DFT results

Calculations on HgZnSeS in R3m with HSE06 yield a calculated band-gap energy of 0.76 eV.
With r2SCAN, we obtain for La5CS4 in I4/m a calculated band-gap energy of 0.00 eV.
With r2SCAN, we obtain for DyAlGe in Cmcm (remark: 4f levels left out) a calculated band-gap energy of 0.00 eV.
With r2SCAN, we obtain for K4OsO5 in C2 a calculated band-gap energy of 1.32 eV.
Calculations on X1-lanthanum monosilicate with DD-r2SCANH with spin-orbit coupling yield a calculated band-gap energy of 7.45 eV. When it is measured, the optical gap is 4.94 eV (undoped, indirect-allowed Tauc plot, diffuse reflectance).
With r2SCAN, we obtain for V8Rh in R-3 a calculated band-gap energy of 0.00 eV.
Calculations on SmInS3 in Pmc2_1 with DD-r2SCANH (remark: 4f levels left out) yield a calculated band-gap energy of 2.54 eV.
Calculations on Bi24B2O39 in P1 with r2SCANh yield a calculated band-gap energy of 3.49 eV.
Calculations on indium orthoarsenate in P2_1/c with DD-r2SCANH with spin-orbit coupling yield a calculated band-gap energy of 3.38 eV.
Calculations on Ag2CdSiS4 in Pmn21 with DD-r2SCANH with spin-orbit coupling yield a calculated band-gap energy of 2.64 eV. Experimentally, it has a band gap of 2.56 eV (powder, diffuse reflectance).
With HSE06, we obtain for MgZnPtO4 in P4_122 a calculated band-gap energy of 3.52 eV.
Calculations on Lu3AlO6 in R-3 with G0W0 with spin-orbit coupling yield a calculated band-gap energy of 6.65 eV.